DFT results

With HSE06, we obtain for Pb$_{3}$SSe$_{2}$ in #71 a calculated E$_{g}$ (direct) of 0.873 eV.
Calculations on SrFePt in #74 with PET-OMat-S (machine-learned potential) yield a bulk elastic modulus of 89 GPa.
Calculations on Sr2HfSnO6 in P4/m with SevenNet-0 (machine-learned potential) yield a bulk elastic modulus of 146 GPa.
When MoRh (phase not stated) is measured, the band gap is 0 eV (a metal, no gap). Calculations on MoRh in P-6m2 with PW91 yield a calculated band gap of 0.00 eV.
Calculations on an ultrathin sheet of Sb$_{2}$STe$_{2}$ with PBE (remark: doubtful) yield an IP of 5.82 eV.
Calculations on TiN in #194 with PBE yield a density of states N(E) averaged over approximately E$_{F}$ ± 0.2 eV of 0.354 states/eV per atom.
With r2SCAN, we obtain for an ultrathin sheet of WMoSe$_{4}$ (remark: without LO-TO splitting) an ω$_{max}$(Γ) of 341 cm^-1.
With SevenNet-l3i5 (machine-learned potential), we obtain for Ba$_{3}$EuSi$_{8}$ in #65 an atomic volume of 24.5 Å³/atom.
Calculations on MoSSe in #8 (biaxially strained by +1% in the (100) plane) with vdW-DF2 yield an electron effective mass of 0.78 m₀.
Calculations on Co10NiCu in P3m1 with MACE-MPA-0 (machine-learned potential) yield a lowest optical-branch frequency at the BZ center (negative for an imaginary mode) of 36.65 cm^-1.
Calculations on Ag$_{2}$Br$_{3}$ in #167 with PBE+SOC yield a density of states N(E) averaged over approximately E$_{F}$ ± 0.2 eV of 1.124 states/eV per atom.
Calculations on MnS in #36 (+1% [001] uniaxial strain, lateral dimensions fixed) with PBEsol yield a net spin moment of 0.00 Bohr magnetons per atom.
With PET-OMat-S (machine-learned potential), we obtain for TiNbSiGe in #47 (remark: without LO-TO splitting) an ω$_{max}$(Γ) of 358 cm^-1.
With PBEsol, we obtain for CuLi$_{2}$F$_{3}$ in #71 (P = 4.5 GPa) an atomic volume of 8.9 Å³/atom.
Calculations on WMoRu$_{2}$Co$_{4}$ in #38 with PBEsol yield an atomic volume of 12.0 Å³/atom.
With PBE+D3(BJ), we obtain for W$_{2}$SSe$_{3}$ in #156 a directionally averaged hole effective mass (harmonic mean) of 0.778 m₀.
With PBE, we obtain for Cd$_{2}$SeTe in #160 a formation energy per atom of -0.52 eV/atom.
With r2SCAN, we obtain for Ba$_{3}$HfPb$_{2}$O$_{9}$ in #123 (P = 3 GPa) (remark: doubtful: the gap is so narrow that the bands may be crossed or inverted) a calculated E$_{g}$ (direct) of 0.414 eV.
Calculations on GaAlSb$_{2}$ in #156 with r²SCAN+rVV10 yield a calculated E$_{g}$ (direct) of 0.500 eV.
With PBE, we obtain for SnGeTe$_{2}$ in #166 a calculated E$_{g}$ (direct) of 0.361 eV.
Measurements on NaNbO3 (R-3) find a = 5.335, c = 15.611 Å (diffraction). Measurements on NaNbO3 (lueshite, Pbcm) find a density of 4.44 g/cm³. Calculations on ilmenite-type NaNbO$_{3}$ in #148 with PBEsol yield a cell length a of 5.332 Å, a lattice parameter c of 15.63 Å, a mass density of 4.244 g/cm^3 and a mean nearest-neighbour distance of 1.987 Å.
Calculations on LaNi2Ge2 in I4/mmm (-0.5% uniaxial strain along [001]) with PBEsol yield a density of states N(E) averaged over approximately E$_{F}$ ± 0.2 eV of 0.782 states/eV per atom, an energy relative to the unstrained structure of 0.069 meV/atom and an axial stress under uniaxial loading (tensile positive) of -0.500 GPa.
With PW91, we obtain for Pb$_{4}$SSe$_{2}$Te in #6 an electron effective mass of 0.33 m₀.
Calculations on WSnTe$_{4}$ in #156 (P = 3 GPa) with rev-vdW-DF2 yield an atomic volume of 26.4 Å³/atom.
In the lab, unstrained AgAlO2 (P63/mmc) shows a volume of 11.09 Å³/atom (diffraction). Calculations on 3R-AgAlO$_{2}$ (-1.2% axial strain in the [0001] direction) with PBEsol yield an atomic volume of 10.9 Å³/atom.
With PET-OMat-S (machine-learned potential), we obtain for WMnZn in Ama2 a bulk elastic modulus of 188 GPa.
Calculations on Co$_{2}$Ni$_{3}$Si$_{10}$ in #12 (biaxially strained by +1% in the (001) plane) with PET-OMat-S (machine-learned potential) yield an atomic volume of 13.1 Å³/atom.
With rev-vdW-DF2, we obtain for InGaSe$_{2}$ in #186 an atomic volume of 27.4 Å³/atom.
Calculations on rutile NbO$_{2}$ in #136 with r²SCAN+rVV10 yield a density of states N(E) averaged over approximately E$_{F}$ ± 0.2 eV of 0.457 states/eV per atom.
Calculations on RuNi$_{3}$Si$_{8}$ in #65 with PBEsol yield a maximum first-shell Ru–neighbour separation r$_{max}$ of 2.397 Å.
Calculations on InGe$_{2}$TaTe$_{8}$ in #8 (+1.5% axial strain in the [010] direction) with rev-vdW-DF2 yield a density of states N(E) averaged over approximately E$_{F}$ ± 0.4 eV of 0.355 states/eV per atom, an energy relative to the unstrained structure of 0.828 meV/atom and an axial stress under uniaxial loading (tensile positive) of 0.776 GPa.
Calculations on Pt4Zn3Ga3 in P2/m (+2.4% biaxial strain in the (001) plane, other dimensions held) with PET-OMAD-S (machine-learned potential) yield an energy relative to the unstrained structure of 17.59 meV/atom and an average in-plane normal stress (+ tensile, − compressive) of 6.871 GPa.